Calculated properties

Crystal	Symmetry	System	Functional	Remark	Electron work function [eV]	experimental value
Fe2NiO3	I4/mmm	(001) surface, 19.5 Å film	PBE	doubtful	3.91	-
CsK4	C2/m	(010) surface, 11.0 Å film	LDA	-	2.44	-
oP10-FeB4(010) slab	-	13.2 Å film	LDA	-	5.93	-
bcc Mo(111) slab	-	6.3 Å film	SCAN	-	3.99	work function = 4.3 eV (single crystal, (111) face, thermionic emission)
NbW2S5Se	Cm	two-dimensional (2D) nanosheet, 1 layer	LDA	doubtful	5.87	-
FeCoB2(100) slab	I-4m2	7.3 Å film	r²SCAN	doubtful	4.76	-
TiSnTaS6	R3	two-dimensional (2D) nanosheet, 1 layer	rev-vdW-DF2	doubtful	5.86	-
FeSi-type RuGe(001) slab	-	7.3 Å film	PBE	-	4.60	-
AgCuNiSn(110) slab	F-43m	6.6 Å film	PBE	-	4.57	-
C49-TiSi2(001) slab	-	7.1 Å film	PBEsol	-	4.48	TiSi2 (Fddd): work function = 4 eV (approximate mid-value of reported values)
η-AuSn4(001) slab	Ccce	9.8 Å film	PBEsol	-	4.40	-
Ti3NbN4	P4/mmm	(110) surface, 4.3 Å film	PBEsol	-	2.68	-
RuIr	-	(110)-oriented slab, about 8 Å thick ({100} on the underlying cubic axes)	LDA	-	5.63	-
pyrite PdSe2(100) slab	-	9.3 Å film	LDA	-	5.02	PdSe2 (puckered pentagonal layered, Pbca): work function = 4.88 eV (film, 20 layers, Kelvin probe force microscopy)
Sn2GePb(11-20) slab	P3m1	6.7 Å film	LDA	-	4.65	-
TaVF(010) slab	Cm	4.6 Å film	LDA	-	3.92	-